According to DFT-PBEsol, cubic TaMnFeSn(110) surface (F-43m) (12.9 Å film) (remark: doubtful) has a surface energy γ of 2.2 J m⁻².

Experiment gives CuBr2 (C2/m) a volume of 25.58 Å³/atom (293 K, diffraction). According to rev-vdW-DF2, CuBr2 (C2/m) has a volume per atom of 25 Å³ per atom.

According to DFT-r2SCAN, orthorhombic YFeAl4 (Pmma) has an a of 7.601 Å, a lattice parameter b of 3.993 Å and a length of lattice vector c of 6.706 Å.

At the DFT-r2SCAN level, hexagonal YbNi4B (P6/mmm) shows a near-Fermi-level density of states (DOS, window half-width ≈ 0.4 eV) of 0.785 states/eV per atom.

According to PET-OMat-S (machine-learned potential), hexagonal FeB4(10-10) surface (P6_3/mmc) (9.9 Å film) has a surface energy γ of 2.2 J m⁻².

At the HSE12 level, orthorhombic HfCrAl4(001) surface (Pmma) (13.1 Å film) shows a magnetic moment of 0.5 Bohr magnetons per atom.

According to r2SCAN+D3(BJ), monoclinic TeS (C2) has a mean separation ⟨d⟩ between sulfur and its 2 closest neighbors of 2.460 Å and a mean separation ⟨d⟩ between tellurium and its 2 closest neighbors of 2.460 Å.

At the DFT-HSE06 level, P substituting for S in RbEuS2 (R-3m) (1 in 14) shows a total spin magnetic moment of the cell of 41 Bohr magnetons and a largest atomic spin magnetic moment of 6.244 Bohr magnetons.

Experiment gives bulk GeS (orthorhombic layered, Pnma) a band gap of 1.69 eV (80 K, optical absorption). At the DFT (LDA) level, rhombohedral GeS(11-20) surface (R3m) (9.4 Å film) shows a calculated energy gap of 0.7 eV.

At the DFT-PBEsol level, hexagonal CuGe(11-20) surface (P6_3/mmc) (11.3 Å film) shows a surface energy γ of 1.1 J m⁻².

According to DFT-HSE06, orthorhombic Ba2CdSb2(100) surface (Cmc2_1) (4.9 Å film) has an E_vac − E_VBM of 3.0 eV.

According to optB88-vdW, orthorhombic ordered Ga0.5Al0.5Sb(110) surface (Pca2_1) (10.6 Å film) has an electron affinity of 4.1 eV.

According to DFT-PBEsol, orthorhombic WRuO4(100) surface (Cmmm) (10.2 Å film) has a near-Fermi-level density of states (DOS, window half-width ≈ 0.2 eV) of 0.606 states/eV per atom.

At the DFT-PBEsol level, orthorhombic TiB (Cmcm) shows a near-Fermi-level density of states (DOS, window half-width ≈ 0.2 eV) of 0.532 states/eV per atom and a mean Fermi speed of 3.740 10⁵ m/s.

According to DFT-r2SCAN, In substituting for Cu in L10 AuCu (P4/mmm) (1 in 16) has a volumetric strain based on volume per atom of 2.061 %.

At the DFT-PBEsol level, a neutral Ca-on-Pt antisite in CaMg2Pt (Pnma) (32-atom cell, from the pure elements) shows a formation enthalpy of 4.0 eV.

At the DFT-r2SCAN level, trigonal Mg6Pt2Ag(10-10) surface (P-3m1) (11.9 Å film) shows an electron work function of 3.7 eV.

At the DFT-HSE06 level, monoclinic KCl2(001) surface (C2/m) (8.8 Å film) shows a calculated energy gap of 4.2 eV.

According to r2SCAN+D4, an indium substitutional on boron (site 2 of 3) in monoclinic AlB5N6 (C2) (1 in 20) (remark: doubtful: it includes the strain energy of another functional's geometry) has a substitutional energy of 6.0 eV.

At the DFT-r2SCAN level, tetragonal HfCo2Al5(100) surface (I4/mmm) (3.9 Å film) shows a near-Fermi-level density of states (DOS, window half-width ≈ 0.2 eV) of 1.028 states/eV per atom.

At the DFT-r2SCAN level, a copper substitutional on zinc in monoclinic ZnInGeAs3 (Cm) (1 in 6) shows a near-Fermi-level density of states (DOS, window half-width ≈ 0.4 eV) of 0.144 states/eV per atom.

At the optPBE-vdW level, Au substituting for Ag (site 4 of 5) in Ag5CuAl4 (Pm) (1 in 20) shows a near-Fermi-level density of states (DOS, window half-width ≈ 0.4 eV) of 0.266 states/eV per atom.

According to DFT-r2SCAN, PdAuAgIn2 (P3m1) has a near-Fermi-level density of states (DOS, window half-width ≈ 0.4 eV) of 0.371 states/eV per atom.

According to DFT-HSE06, an arsenic substitutional on gallium in Cr2GaC MAX phase (1 in 8) has a near-Fermi-level density of states (DOS, window half-width ≈ 0.4 eV) of 0.206 states/eV per atom, a spin polarization P close to the Fermi level of -12.02 %, a total spin magnetic moment of the cell of 22.38 Bohr magnetons and a largest atomic spin magnetic moment of 2.270 Bohr magnetons.

According to DFT (LDA), orthorhombic Ni5Al (Pmmn) (remark: doubtful: it includes the strain energy of another functional's geometry) has a formation enthalpy of -0.3 eV per atom.

According to N12, a neutral Cu interstitial in SrSnP2O8 (P-3) (36-atom cell) has a calculated electronic gap between occupied and empty levels of 0.000 eV.

According to DFT-r2SCAN, a neutral zinc antisite on the rhodium site in orthorhombic CuZnRhO4 (Imma) (28-atom cell) has a near-Fermi-level density of states (DOS, window half-width ≈ 0.4 eV) of 0.628 states/eV per atom.

According to DFT-PBEsol, the neutral arsenic self-interstitial in tetragonal SrPtCuAs2 (P4/nmm) (30-atom cell) has a near-Fermi-level density of states (DOS, window half-width ≈ 0.4 eV) of 0.289 states/eV per atom.

At the DFT-HSE06 level, tetragonal CuZn8 (I4/mmm) (remark: doubtful: it includes the strain energy of another functional's geometry) shows a formation enthalpy of 0.0 eV per atom.

According to SevenNet-l3i5 (machine-learned potential), monoclinic Ba2Zn2PAsO (Cm) has a formation enthalpy of -1.2 eV per atom.

According to DFT-PBEsol, the (100) surface of Rb3AuSn4 (Pmmn) (17.7 Å film) has an E_vac − E_VBM of 3.1 eV.

According to r2SCAN+D3(BJ), an iridium substitutional on tin (site 1 of 2) in rhombohedral SnS2 (R-3m) (1 in 12) has a total spin magnetic moment of the cell of 1 Bohr magnetons and a largest atomic spin magnetic moment of 0.394 Bohr magnetons.